Crystal, Space group, Case, Theory, Remark, Result, lab value
h-magnesium oxide, P63/mmc, at 12 GPa, PBE0@PBE, -, calculated band gap 6.16 eV, MgO (Fm-3m) at ambient pressure: band gap 8.0 eV (probably optical gap)
Al1 Au1, P4/mmm, on the lattice of AuIn, r2SCAN meta-GGA, -, average DOS within approximately ±0.2 eV of the Fermi level 0.313 states/eV per atom; average Fermi velocity 11.76 10⁵ m/s, -
VI2, P-3m1, -, r2SCAN meta-GGA, doubtful, electron effective mass m* 1.17 m_e, -
As1 Ba1 Cu2 P1, P4mm, -, HSE06 hybrid DFT, -, calculated band gap 0.00 eV, -
Ge1 Si5, P3m1, at 3 GPa, revTPSS, -, calculated direct band gap 1.615 eV, -
ordered W0.25Mo0.75Se0.75Te1.25, Pm, -3% biaxial strain in the (001) plane, r2SCAN+D3(BJ), -, unit-cell parameter a 5.907 Å; lattice constant b 3.313 Å; unit cell dimension c 14.15 Å; calculated density 8.072 g/cm³; average nearest-neighbor distance 2.636 Å; minimum first-shell distance around Mo 2.584 Å, -
Ga2 O6 Sc1 Y1, P21/c, "-3% biaxial strain in the (001) plane, other dimensions held", DFT-LDA, -, electron effective mass m* 0.40 m_e, -
B4 Fe1 Ho1 Sc2, C2/m, -, DFT (PBE), -, unit-cell parameter a 12.93 Å; lattice constant b 4.813 Å; unit cell dimension c 7.406 Å; angle between the a and c axes of the conventional cell 106.8 °, -
ordered PtIrGe0.5Si1.5, Pm, -, MACE-MPA-0 (machine-learned potential), -, G_H 79.65 GPa; aggregate Young's modulus Y (VRH) 209.9 GPa, -
KCrAs2O7, C2, -4.5% biaxial strain in the (001) plane, DFT (PBEsol), -, magnetic moment 0.27 μB/atom, -
lanthanum tantalate, Cmmm, on the lattice of YTaO4, HSE06 hybrid DFT, -, calculated band gap 3.89 eV, -
pseudobrookite magnesium dititanate, -, -, SevenNet-0 (machine-learned potential), -, mean atomic volume 11.7 A^3/atom, volume 11.37 Å³/atom (diffraction)